Computed values

| Crystal | Space group | Case | Theory | Remark | Result | measured |
|---|---|---|---|---|---|---|
| Al2SiSe | I-42d | - | DFT (r2SCAN) | - | harmonic mean of the directional hole effective masses 0.565 mₑ | - |
| CuO (cupric oxide) | F-43m | -2.4% axial strain in the [110] direction | hybrid DFT (HSE06) | - | atomic volume 11.3 Å³/atom | unstrained CuO (C2/c): volume = 10.11 Å³/atom (diffraction) |
| MoNi2Zn | P4/mmm | - | DFT (r2SCAN) | - | E_f -0.12 eV/atom | - |
| Mg2GeSiAs4 | I-42m | - | PET-MAD-S 1.6 (machine-learned potential) | - | GH 29.16 GPa; Hill-averaged Young's modulus 74.83 GPa; C11 77.41 GPa; C12 49.59 GPa; C13 40.29 GPa; C33 103.6 GPa | - |
| ordered Al2Sb0.5As0.5Bi | I-4 | lattice parameters set to Ga4SbAsBi2 values | DFT-PBEsol | without LO-TO splitting | top zone-centre optical mode 340 cm⁻¹ | - |
| Ti4RuIrSi4 | C2/m | - | HISS | - | atomic volume 14.3 Å³/atom | - |
| Pt3Ge2 | P-3m1 | - | DFT-PBEsol | - | crystallographic density Dx 14.45 g/cm^3; average nearest-neighbor distance 2.515 Å; a-axis lattice constant 4.209 Å; unit-cell parameter c 5.472 Å; d_avg (Pt site to first-shell neighbours) 2.870 Å | - |
| Sr3Ga4 | Immm | - | hybrid DFT (HSE06) | - | E_f -0.46 eV/atom | - |
| LaCuS2 | P-421m | - | DFT-PBEsol | - | atomic volume 22.3 Å³/atom | LaCuS2 (P21/c): volume = 20.70 Å³/atom (diffraction) |
| EuMn2P2 | P-3m1 | - | hybrid DFT (HSE06) | - | net spin moment 3.39 μB/atom | - |
| Cu9Sn2Rh | Immm | - | AM05 | - | atomic volume 13.2 Å³/atom | - |
| C49 hafnium digermanide | - | +1.5% isotropic strain within the (001) plane | PET-MAD-S 1.6 (machine-learned potential) | without LO-TO splitting | top zone-centre optical mode 238 cm⁻¹ | - |
| Li4CuNF2 | Immm | - | hybrid DFT (HSE06) | - | calculated E_gap 1.81 eV | - |
| ScCuOS | R-3m | - | hybrid DFT (HSE06) | - | CBM effective mass 1.22 mₑ | - |
| CdSbP | P3m1 | - | rVV10 | without LO-TO splitting | top zone-centre optical mode 218 cm⁻¹ | - |
| Ga7AlAs7P | R3m | - | DFT (r2SCAN) | - | calculated minimum direct band gap 1.166 eV | - |